First-principles data

Q: What does r²SCAN give for Co<sub>7</sub>Pd<sub>2</sub>B (space group Cmcm)?
A: The largest atom-resolved magnetic moment is 2.06 μ_B, the magnetic polarization J is 1.36 T, the spin polarization ratio at the Fermi energy (absolute value) is 39 % and the energetic preference for ferromagnetism over the lowest-lying alternative ordering is 36 meV per magnetic atom.

Task: estimate the r2SCAN+rVV10 result for Sc<sub>4</sub>Zr<sub>5</sub>S<sub>9</sub> (space group P-6m2).
Answer: heat of formation -1.97 eV per atom

Task: estimate the r²SCAN result for the (100) facet of Ti<sub>8</sub>AlC<sub>4</sub> (space group I4/m).
Answer: γ<sub>surf</sub> 2.17 J/m²

Task: estimate the r2SCAN+rVV10 result for Cu<sub>4</sub>(SO<sub>4</sub>)Te (space group P-1).
Answer: heat of formation -0.72 eV per atom

Experiment gives Cu2CdGeS4 (Pmn21) a band gap of 2.05 eV (orthorhombic wurtzite-like, quoted from earlier experiment).
Q: What does HSE06, with r2SCAN's spin-orbit correction give for wurtzite-stannite Cu<sub>2</sub>CdGeS<sub>4</sub> (space group Pmn2<sub>1</sub>) (light: lamp, lifetime: 1, gap: HSE06, bands: semilocal)?
A: The theoretical band gap E<sub>g</sub> in the photovoltaic cell is 1.67 eV.

Task: estimate the r2SCAN+U+rVV10 result for ZrV2O5 (space group P21/c).
Answer: heat of formation -2.99 eV per atom

Q: What does r²SCAN give for CaV<sub>2</sub>S<sub>3</sub> (space group R-3c)?
A: The ρ<sub>calc</sub> is 3.63 g/cm³, the formation energy with respect to competing phases is 136 meV atom⁻¹ and the cohesive energy is 4.94 eV per atom.

Q: What does r²SCAN give for Na<sub>2</sub>LiRhH<sub>4</sub> (space group Cmcm)?
A: The mass loss as H<sub>2</sub> in the first decomposition step is 1.89 %.